Computed values

Within r2SCAN meta-GGA, rhombohedral PdCu [R3̄m, #166] is found to have a lattice parameter along the a axis of 2.709 Å, a lattice parameter c of 12.67 Å, a volumetric mass density of 10.52 g/cm3, an average distance from each atom to its closest neighbor of 2.627 Å, a shortest bond length from Pd to its first coordination sphere of 2.627 Å and a maximum distance from Pd to its first-shell neighbors of 2.709 Å. Within PBEsol+DMFT, CrSCl [P3m1] (at 2 GPa) is found to have a largest long-lived d-shell local moment in the paramagnetic state of 3.092 μB and a maximum short-time (τ = 0) d-shell moment of 3.303 μB. tetragonal Ca₄Hf₃O₁₀ [I4/mmm, #139] was studied in DFT (PBEsol), where its cell volume per atom equals 13.6 Å³ per atom. Within r2SCAN meta-GGA, MgHg2Hf3Ti3Ag3 [Cmm2] (+0.5% uniaxial strain along [010]) is found to have a cell volume per atom of 19.2 Å³ per atom. Within r2SCAN meta-GGA, In4Al2P3Sb2As [R3] (-2.25% biaxial strain in the (10-10) plane) is found to have a strain energy of 10.47 meV/atom and an average in-plane normal stress (+ tensile, − compressive) of -2.733 GPa. Within DFT-LDA, hexagonal TiTe₂ [P6₃/mmc, #194] is found to have a cell volume per atom of 25.3 Å³ per atom. Measurements on TiTe2 (P-3m1) find a volume of 26.76 Å³/atom (diffraction). rhombohedral HgS [R3m, #160] was studied in DFT (PBEsol), where its cell volume per atom equals 25.5 Å³ per atom. Measurements on HgS (F-43m) find a volume of 25.05 Å³/atom (diffraction). Within r2SCAN+D3(BJ), C7H9N [C2/c] (at 1.5 GPa) (remark: without LO-TO splitting) is found to have a highest optical phonon frequency at Γ of 3165 cm^-1. Gd2Zn2Cu [C2/m] was studied in DFT (PBEsol), where its lowest q = 0 optical phonon frequency ν_opt (minus sign if imaginary) equals 52.72 cm^-1. HfSn2SiO8 [Pmm2] was studied in r2SCAN-L (remark: doubtful: it includes the strain energy of another functional's geometry), where its energy per atom referenced to the Immm atomic arrangement equals 19.17 meV/atom. orthorhombic BaNd₂O₄ [Cmcm, #63] was studied in MACE-MPA-0 (machine-learned potential), where its lowest q = 0 optical phonon frequency ν_opt (minus sign if imaginary) equals 31.60 cm^-1. Within r2SCAN meta-GGA, Ta5Mn4Co [P4/mmm] is found to have a DOS near EF (about ±0.2 eV) of 0.279 states/eV per atom, a spin polarization P close to the Fermi level of 30.93 %, a Hill shear modulus of 119.6 GPa, a Hill-averaged Young's modulus of 308.8 GPa, a C11 of 460.8 GPa and a C12 of 135.8 GPa. Within r2SCAN meta-GGA, rhombohedral ordered Mg₀.₂Hg₀.₈Se₀.₄Te₀.₆ [R3m, #160] (lattice fixed to that of MgCd₄Se₂Te₃) is found to have a calculated energy band gap of 0.00 eV. Within r2SCAN meta-GGA, triclinic Cu₂ZnGeS₃Te [P1, #1] (at 2 GPa) is found to have a calculated energy band gap of 0.30 eV. tetragonal MnCuZn₆ [P4/mmm, #123] was studied in PBEsol+SOC, where its magnetic moment per atom equals 0.38 Bohr magnetons per atom. Within PET-OMAD-S (machine-learned potential), rhombohedral ordered AlP₀.₂As₀.₈ [R3̄m, #166] is found to have a cell volume per atom of 17.6 Å³ per atom. Within DFT-LDA, orthorhombic ordered Hf₀.₅Ti₀.₅NiSi [Amm2, #38] ((001) plane strained biaxially by +3%, remaining dimensions unchanged) (remark: doubtful: the average over energy may be far from the value at the Fermi level itself, and can even change the other way) is found to have a DOS near EF (about ±0.2 eV) of 0.607 states/eV per atom. Within r2SCAN meta-GGA, rhombohedral Pb₇S₃Se₃Te [R3m, #160] (-1% (0001) biaxial strain) is found to have a strain energy of 1.480 meV/atom and an average in-plane normal stress (+ tensile, − compressive) of -0.788 GPa. Within MACE-MPA-0 (machine-learned potential), orthorhombic La₂Fe₂Ag [Cmmm, #65] is found to have a Hill shear modulus of 19.40 GPa, a Hill-averaged Young's modulus of 51.10 GPa, a Poisson's ratio νH in the Hill approximation of 0.317, a longitudinal acoustic velocity (polycrystalline average) of 3.164 km s⁻¹, a transverse wave speed cT in a polycrystalline solid of 1.637 km s⁻¹ and a ΘD (elastic) of 192.3 K. zinc-blende CoN was studied in DFT-LDA, where its cell volume per atom equals 9.1 Å³ per atom. Within r2SCAN meta-GGA, cubic Mn₂CoAl [F4̄3m, #216] (-0.75% (110) biaxial strain) is found to have a maximum site-projected spin moment of 3.614 μB, a strain energy of 1.642 meV/atom and an average in-plane normal stress (+ tensile, − compressive) of -2.379 GPa. Ga3NP2 [P3m1] was studied in rSCAN, where its cell volume per atom equals 17.5 Å³ per atom. Within DFT-LDA, Cu2ZnO4 [I41/a] is found to have a calculated lowest direct band-gap energy E_dir of 0.587 eV. Within MACE-MPA-0 (machine-learned potential), tetragonal Sc₂RePt₃Si₄ [P4̄m2, #115] is found to have an E_f of -0.87 eV/atom.